DFT results

| compound | symmetry | case | experiment | functional | remark | result |
|---|---|---|---|---|---|---|
| Ir$_2$Sb$_2$TiZr | P$\bar{4}$m2, #115 | temperature: 300 | - | Boltzmann equation in r2SCAN | - | average κ$_L$ (r2SCAN, 300 K) 15.7 W/(m·K); smallest principal value of the lattice thermal conductivity tensor at 300 K from the Boltzmann transport equation with r²SCAN 14.05 W/(m·K); ratio of maximum to minimum directional lattice thermal conductivity at 300 K from the Boltzmann transport equation with the r2SCAN functional 1.17; average frequency-normalised phonon linewidth at 300 K (Boltzmann transport, r2SCAN) 0.40 %; fraction of the phonon thermal conductivity carried by interband tunneling at 300 K (r2SCAN BTE) 0.00 % |
| Br$_5$Cu$_2$In$_6$O$_5$ | Immm, #71 | - | - | DFT (r2SCAN) | - | width of the transparency window above the lowest plasmon 0.12 eV; width of the energy window where the principal components of Re ε differ in sign 0.99 eV; C* 9; CIE L* 44; colour coordinate a* -8; CIELAB b* 3 |
| germanium(IV) sulfide | Cmmm, #65 | - | GeS2 (I-42d): volume 22.88 Å³/atom (diffraction) | r2SCAN+rVV10 | - | V/N 23.8 Å3/atom |
| HfNb$_5$Ta$_2$ | P4/mmm, #123 | - | - | DFT (r2SCAN) | - | compression modulus 165 GPa |
| Cs$_2$Se$_3$V | Cmcm, #63 | - | - | DFT (r2SCAN) | - | compression modulus 23 GPa |
| manganese carbodiimide | P6$_3$/mmc, #194 | temperature: 300 | - | DFT (r2SCAN) | without scattering by spins | r2SCAN Boltzmann-transport lattice thermal conductivity κ$_l$ along the best-conducting direction at 300 K 9.72 W/(m·K); mean κ$_{lat}$ at 300 K with no phonon–isotope scattering (r2SCAN phonon BTE) 8.86 W/(m·K); r2SCAN phonon thermal conductivity in the a direction at 300 K from Boltzmann transport theory 8.43 W/(m·K); component of the lattice thermal conductivity tensor along b at 300 K (DFT-r2SCAN, BTE) 8.43 W/(m·K); r2SCAN BTE lattice thermal conductivity along c at 300 K 9.72 W/(m·K) |
| Mo$_3$Sb$_5$Te$_2$ | I4/mmm, #139 | temperature: 600, bands: hse06, carriers: holes, doping: 19 | - | strained cells' stresses (r2SCAN+rVV10) | - | AMSET input longitudinal modulus 236 GPa |
| Cu2HgZn2Si2Te8 | P-4 | temperature: 600, bands: hse06, carriers: holes, doping: 19 | - | AMSET without the carriers' screening of phonons (r2SCAN's bands fitted to HSE06's, with spin-orbit coupling) | - | hole mobility at 600 K (AMSET) 35 cm² V⁻¹ s⁻¹; μ$_h$ (AMSET, 600 K, second-best axis) 37 cm² V⁻¹ s⁻¹; polar optical phonon (POP) fraction of intrinsic hole scattering at 600 K 95 %; intrinsic hole–polar-phonon scattering rate at 600 K 79.9 per ps; μ$_p$ from AMSET at 600 K and 10¹⁹ holes/cm³ 29 cm² V⁻¹ s⁻¹; AMSET electrical conductivity at 600 K for a hole concentration of 10¹⁹ cm⁻³ 46 S/cm |
| AlGa$_2$Ni$_3$ | P$\bar{3}$m1, #164 | - | - | DFT (r2SCAN) | - | net magnetic moment μ 0.00 μB per atom |
| NbS$_4$Te | P$\bar{1}$, #2 | - | - | vdW-DF3-opt2 | - | net magnetic moment μ 0.00 μB per atom |
| TiMo2C2 | P-3m1 | - | - | r2SCAN with the coupling to phonons | - | linear specific heat coefficient γ$_{el}$ (r2SCAN, incl. any SOC correction) 6.12 mJ/(mol K²) |
| ScBeZn | P-6m2 | - | - | DFT (r2SCAN) | - | net magnetic moment μ 0.00 μB per atom |